InGaAl3N5 (Cm), Zn dopant on an Al site (site 2 of 3), 1 in every 9 substituted
functional: r2SCAN meta-GGA
a-axis length: 10.66 Å
b-axis length: 3.188 Å
unit-cell parameter c: 7.860 Å
average of the 4 shortest interatomic distances from the doping site: 2.031 Å
atomic volume change ΔΩ/Ω_0: 0.941 %

Cu2IrBr6 (R-3)
functional: r2SCAN+D3(BJ)
volume per atom: 23.9 Å³ per atom

Y2Sc6O (Fm-3m), Hf dopant on an Y site, 1 in every 8 substituted
functional: MS-PBEl
remark: doubtful: it includes the strain energy of another functional's geometry
energy of substitution: 0.00 eV

TlInSe, slab model of the (100) surface, about 11 Å thick, orientation given in the ordered crystal's axes, with cesium in place of the outermost thallium
functional: GGA-PBEsol
valence band maximum below the vacuum level: 2.16 eV

W2Pt4Ni3, (100) film, about 8 Å thick (on the ordered crystal's own axes), with Pd for the outermost Ni
functional: r2SCAN meta-GGA
mean density of states in a window of roughly ±0.2 eV centred on E_F: 0.748 states/eV per atom

Fe13Ge3 (Pm-3m)
functional: BEEF-vdW
mean density of states in a window of roughly ±0.4 eV centred on E_F: 0.883 states/eV per atom
electron spin polarization in an energy window around E_F: -17.67 %
largest local magnetic moment (spin contribution): 2.448 Bohr magnetons

MgZrCo4 (F-43m), Sn dopant on a Mg site, 1 in every 4 substituted
functional: vdW-DF-cx
mean density of states in a window of roughly ±0.4 eV centred on E_F: 1.291 states/eV per atom
electron spin polarization in an energy window around E_F: -44.43 %
net spin magnetization integrated over the cell: 13.82 Bohr magnetons
largest local magnetic moment (spin contribution): 0.991 Bohr magnetons

PrAgSb2 (P4/nmm)
functional: MS-PBEl
total magnetic moment per atom: 0.52 μB/atom

LaTi2Rh2 (I4/mmm), (100) slab, slab thickness = 8.5 Å
functional: GGA-PBEsol
computed VBM–CBM gap: 0.00 eV

YSc2 (P-3m1), Zr dopant on an Y site, 1 in every 9 substituted
functional: r2SCAN+D3(BJ)
energy of substitution: 0.00 eV

Mn3CdGe2 (P6/mmm)
functional: MACE-MPA-0 (machine-learned potential)
remark: doubtful: it relaxed to a cell whose proportions differ from the given one's by over 8%
bulk elastic modulus: 83 GPa

Fe3Al4 (I4/mmm), (100) surface, 4.5 Å film
functional: LDA+SOC
total magnetic moment per atom: 0.84 μB/atom

Zr4PdAg (P4/mmm)
functional: HSE06 hybrid DFT
mean density of states in a window of roughly ±0.2 eV centred on E_F: 0.422 states/eV per atom

Mg2Cd3Te5 (C2)
functional: HSE03
computed VBM–CBM gap: 2.01 eV
experimental value: Cd0.6Mg0.4Te (alloy, F-43m): band gap 2.35 eV (film, 5 K)

Ga3SeS2 (Cm)
functional: HSE06+D3(BJ)
computed direct band gap: 2.249 eV
hole conductivity effective mass (directional harmonic mean): 0.421 m_e

SrFe2In3 (Cmcm), Cu dopant on a Fe site, 1 in every 8 substituted
functional: r2SCAN meta-GGA
remark: not the ground state
a-axis length: 11.09 Å
b-axis length: 9.031 Å
unit-cell parameter c: 5.471 Å
average of the 8 shortest interatomic distances from the doping site: 2.780 Å
atomic volume change ΔΩ/Ω_0: 0.126 %

Ru3Rh2CoAl6 (C2/m), Pd dopant on a Ru site (site 1 of 2), 1 in every 6 substituted
functional: DFT-LDA
mean density of states in a window of roughly ±0.4 eV centred on E_F: 0.321 states/eV per atom

Ca3PdGa3Ge2 (P-62m), (10-10) slab, slab thickness = 6.0 Å
functional: HISS
remark: doubtful: it includes the strain energy of another functional's geometry
γ_surf: 1.10 J/m2

Sn2GeSi (Cm), neutral Sn vacancy (next to 3 Ge and 1 Sn), 24-atom simulation cell, with respect to the elemental phases
functional: GGA-PBEsol
E_f: 2.20 eV

FrLiMgTe2 (I-4m2)
functional: r2SCAN meta-GGA
a-axis length: 4.675 Å
unit-cell parameter c: 15.97 Å

V2Au (C2/m)
functional: MACE-MPA-0 (machine-learned potential)
G_H: 49.31 GPa
Hill Young's modulus E_H: 132.9 GPa
VRH Poisson's ratio: 0.348
longitudinal wave speed c_L in a polycrystal: 4.322 km/s
transverse acoustic velocity v_T in polycrystalline form: 2.088 km/s
elastic Debye temperature θ_D: 285.7 K

ScZrTiAl (P4/nmm), neutral Zr on the Al site, 32-atom simulation cell, with respect to the elemental phases
functional: r2SCAN+SOC
E_f: 1.73 eV

VW2Si6 (I4/mmm), (110) slab, slab thickness = 6.7 Å
functional: GGA-PBEsol
computed VBM–CBM gap: 0.00 eV

MoRuAl (I4mm), (110) slab, slab thickness = 4.2 Å
functional: HSE06 hybrid DFT
mean density of states in a window of roughly ±0.2 eV centred on E_F: 0.619 states/eV per atom